First-principles data

PET-OMat-S (machine-learned potential) gives HfPdSi₂ (Pmc2₁, no. 26) (remark: without LO-TO splitting) a maximum zone-center phonon frequency (no LO-TO splitting) of 407 cm^-1. PET-OMAD-S (machine-learned potential) gives In3Al2P2Sb3 (Imm2) (remark: without LO-TO splitting) a maximum zone-center phonon frequency (no LO-TO splitting) of 362 cm^-1. SevenNet-0 (machine-learned potential) gives Mg₂Cd₃S₄Se (R3m, no. 160) (remark: without LO-TO splitting) a maximum zone-center phonon frequency (no LO-TO splitting) of 335 cm^-1. revPBE gives CdHgSSe (R3m, no. 160) (under biaxial strain of -1% in the (0001) plane) (remark: without LO-TO splitting) a maximum zone-center phonon frequency (no LO-TO splitting) of 258 cm^-1. r2SCAN+rVV10 gives O1-NiO2 (P-3m1) (-1.5% biaxial strain in the (0001) plane) (remark: without LO-TO splitting) a maximum zone-center phonon frequency (no LO-TO splitting) of 699 cm^-1. PET-MAD-S 1.6 (machine-learned potential) gives TaWMoN₃ (P3m1, no. 156) (remark: without LO-TO splitting) a maximum zone-center phonon frequency (no LO-TO splitting) of 543 cm^-1. PBE+D3(BJ) predicts that Sb2Te3 (R-3m) (+3% biaxial strain in the (0001) plane) (remark: without LO-TO splitting) has a maximum zone-center phonon frequency (no LO-TO splitting) of 157 cm^-1. In experiments on unstrained Sb2Te3 (rhombohedral, R-3m), the highest zone-centre phonon is 165 cm⁻¹ (Raman spectroscopy). MACE-MPA-0 (machine-learned potential) gives Pb₂SnZrO₆ (Fm-3m, no. 225) (remark: without LO-TO splitting) a maximum zone-center phonon frequency (no LO-TO splitting) of 757 cm^-1. r2SCAN+rVV10 gives Y₂CoAl₈ (P4/mmm, no. 123) (remark: without LO-TO splitting) a maximum zone-center phonon frequency (no LO-TO splitting) of 401 cm^-1. SevenNet-l3i5 (machine-learned potential) predicts that SrCdOTe (Cmcm) (remark: without LO-TO splitting) has a maximum zone-center phonon frequency (no LO-TO splitting) of 510 cm^-1. PET-MAD-S 1.6 (machine-learned potential) predicts that SrHfBr2 (P-3m1) (remark: without LO-TO splitting) has a maximum zone-center phonon frequency (no LO-TO splitting) of 132 cm^-1. PBEsol predicts that ThPdSn (F-43m, no. 216) (remark: without LO-TO splitting) has a maximum zone-center phonon frequency (no LO-TO splitting) of 140 cm^-1. PET-MAD-S 1.6 (machine-learned potential) predicts that B2 YZn (under biaxial strain of +2% in the (111) plane) (remark: without LO-TO splitting) has a maximum zone-center phonon frequency (no LO-TO splitting) of 150 cm^-1. PBE+D3(BJ) predicts that ε-GaTe (remark: without LO-TO splitting) has a maximum zone-center phonon frequency (no LO-TO splitting) of 286 cm^-1. Experimentally, GaTe (C2/m) has a highest zone-centre phonon of 284 cm⁻¹ (Raman scattering). MACE-MPA-0 (machine-learned potential) predicts that Cs₂Pb₂Cl₃I₃ (P-4m2, no. 115) (remark: without LO-TO splitting) has a maximum zone-center phonon frequency (no LO-TO splitting) of 213 cm^-1. PET-OMat-S (machine-learned potential) gives Li₂CrTe₂ (P-4m2, no. 115) (remark: without LO-TO splitting) a maximum zone-center phonon frequency (no LO-TO splitting) of 334 cm^-1. PET-OMAD-S+D3(BJ) (machine-learned potential) gives zinc-blende SnC (F-43m, no. 216) (remark: without LO-TO splitting) a maximum zone-center phonon frequency (no LO-TO splitting) of 569 cm^-1. PET-OMat-S (machine-learned potential) gives RuNi (P4/mmm, no. 123) (+3% axial strain in the [100] direction) (remark: without LO-TO splitting) a maximum zone-center phonon frequency (no LO-TO splitting) of 228 cm^-1. SevenNet-0 (machine-learned potential) gives Fe₃Co₄PtNi₄ (Pmm2, no. 25) (remark: without LO-TO splitting) a maximum zone-center phonon frequency (no LO-TO splitting) of 249 cm^-1. PBEsol gives ScAl₃N₄ (P3m1, no. 156) (remark: without LO-TO splitting) a maximum zone-center phonon frequency (no LO-TO splitting) of 795 cm^-1. PBEsol predicts that GaAl₂Sb₃ (I-4m2, no. 119) (+1% axial strain in the [001] direction) (remark: without LO-TO splitting) has a maximum zone-center phonon frequency (no LO-TO splitting) of 334 cm^-1. rVV10 gives Ge₂Sc₂Te₅ (P-3m1, no. 164) (remark: without LO-TO splitting) a maximum zone-center phonon frequency (no LO-TO splitting) of 227 cm^-1. PET-MAD-S 1.6 (machine-learned potential) gives CdZnO₂ (R3m, no. 160) (remark: without LO-TO splitting) a maximum zone-center phonon frequency (no LO-TO splitting) of 551 cm^-1. revPBE predicts that GaSb (F-43m, no. 216) (in the InSb lattice) (remark: without LO-TO splitting) has a maximum zone-center phonon frequency (no LO-TO splitting) of 155 cm^-1. When unstrained GaSb (zinc blende, F-43m) is measured, the highest zone-centre phonon is 225.6 cm⁻¹ (Raman scattering). SevenNet-l3i5 (machine-learned potential) predicts that CSi₂O₆ (C2, no. 5) (remark: without LO-TO splitting) has a maximum zone-center phonon frequency (no LO-TO splitting) of 1149 cm^-1. PET-OMat-S (machine-learned potential) predicts that HgZnSeTe (P3m1) (+3% biaxial strain in the (11-20) plane) (remark: without LO-TO splitting) has a maximum zone-center phonon frequency (no LO-TO splitting) of 174 cm^-1. PET-OMAD-S (machine-learned potential) predicts that WTiO₄ (Cmmm, no. 65) (remark: without LO-TO splitting) has a maximum zone-center phonon frequency (no LO-TO splitting) of 694 cm^-1. CHGNet 0.3.0 (machine-learned potential) predicts that AgTaO₃ (Pm-3m, no. 221) (under biaxial strain of -1% in the (001) plane) (remark: without LO-TO splitting) has a maximum zone-center phonon frequency (no LO-TO splitting) of 532 cm^-1. r2SCAN gives ZrTi₃O₈ (P2/m, no. 10) (under biaxial strain of -1% in the (010) plane) (remark: without LO-TO splitting) a maximum zone-center phonon frequency (no LO-TO splitting) of 823 cm^-1. EAM (force field) predicts that Fe₂Pt₃Pd₃ (P4mm, no. 99) (remark: without LO-TO splitting) has a maximum zone-center phonon frequency (no LO-TO splitting) of 224 cm^-1. PET-OMAD-S (machine-learned potential) predicts that In₂AlP₂Sb (Imm2, no. 44) (under biaxial strain of +0.75% in the (100) plane) (remark: without LO-TO splitting) has a maximum zone-center phonon frequency (no LO-TO splitting) of 373 cm^-1. PBE gives InGaN₂ (P-4m2, no. 115) (remark: without LO-TO splitting) a maximum zone-center phonon frequency (no LO-TO splitting) of 588 cm^-1.